- hexagonal ScRh2Al3 [P6/mmm, No. 191]: r²SCAN formation energy -0.89 eV/atom
- tetragonal Pb4Fe5O11 [I-4, No. 82]: r2SCAN+U largest atomic moment 3.68 μB, magnetisation 0.00 T, lead of parallel spins over the best other order -174 meV per magnetic atom
- rhombohedral ZrTa6B4C5 [R-3m, No. 166]: r²SCAN volume 10.6 Å³/atom
- BaNiP2 [Cmcm]: r²SCAN formation energy -0.75 eV/atom
- monoclinic Na5Al3Cr2O10 [C2/m, No. 12]: r2SCAN+U volume 9.7 Å³/atom
- orthorhombic Mg2SiC2 [Ibam, No. 72]: HSEsol net magnetic moment 0.00 μB/atom
- hexagonal CaCuP [P63/mmc, No. 194]: r2SCAN+rVV10 calculated band gap 0.00 eV; vs observed: CaCuP (hexagonal, planar Cu-P sheets, P63/mmc): band gap 0.9 eV (film, optical transmission and reflection)
- Li2H2SeS [Pmc21]: r²SCAN formation energy -0.80 eV/atom
- monoclinic KAuSe2 [P2/m, No. 10]: r²SCAN volume 29.9 Å³/atom; vs observed: KAuSe2 (P4/mbm): volume 27.16 Å³/atom (diffraction)
- tetragonal CeRu4Si4 [I4/mmm, No. 139]: r²SCAN net magnetic moment 0.00 μB/atom
- hexagonal Ba2CrTcO6 [P63mc, No. 186]: r2SCAN+U largest atomic moment 2.27 μB, magnetisation 0.09 T, size of the spin polarisation at Fermi level 100 %, lead of parallel spins over the best other order -148 meV per magnetic atom
- SrZnSbH [P63mc]: HSE formation energy -0.69 eV/atom
- LaCo3 [R-3m], double counting: fixed, kelvin: 600: PBEsol+DMFT at 600 K with a fixed double counting, paramagnetic paramagnet's gap by DMFT 0.0 eV, mass enhancement by DMFT 2.3, electronic heat capacity coefficient γ by DMFT, per formula unit 72.3 mJ/(mol K²), paramagnet's largest lasting local moment along one axis by DMFT 0.8 μB, largest instantaneous local moment along one axis by DMFT 1.62 μB
- orthorhombic Ra2AgO3 [Immm, No. 71]: HSE density 8.63 g/cm³
- Cs2CuAcCl6 [Fm-3m]: r2SCAN+rVV10 net magnetic moment 0.00 μB/atom
- cubic AcCu3Tc4O12 [Im-3, No. 204]: r²SCAN net magnetic moment 0.00 μB/atom
- monoclinic Li5Ni3O8 [Cm, No. 8]: r²SCAN net magnetic moment 0.00 μB/atom
- rhombohedral Mn2FeVO6 [R3, No. 146]: r2SCAN+U largest atomic moment 4.05 μB, magnetisation 0.55 T, lead of parallel spins over the best other order -93 meV per magnetic atom
- half-Heusler MgCuBi [F-43m, No. 216]: r2SCAN+rVV10 formation energy -0.14 eV/atom
- monoclinic Fe2NiIrPt [Cm, No. 8]: r²SCAN energy above competing phases 106 meV/atom, states at Fermi level 0.60 per eV per atom
- trigonal Fe3AlO6 [P-31c, No. 163]: r2SCAN+U calculated band gap 2.28 eV
- trigonal Y2O2Se [P-3m1, No. 164]: r²SCAN density 5.54 g/cm³, energy above competing phases -87 meV/atom, cohesive energy 6.71 eV/atom
- orthorhombic RbAgGe2S5 [P2221, No. 17]: HSE calculated least direct gap 3.01 eV
- orthorhombic Na3Al2Sn2Bi [Cmcm, No. 63]: r2SCAN+rVV10 density 4.48 g/cm³, energy above competing phases 17 meV/atom, cohesive energy 2.79 eV/atom, states at Fermi level 0.072 per eV per atom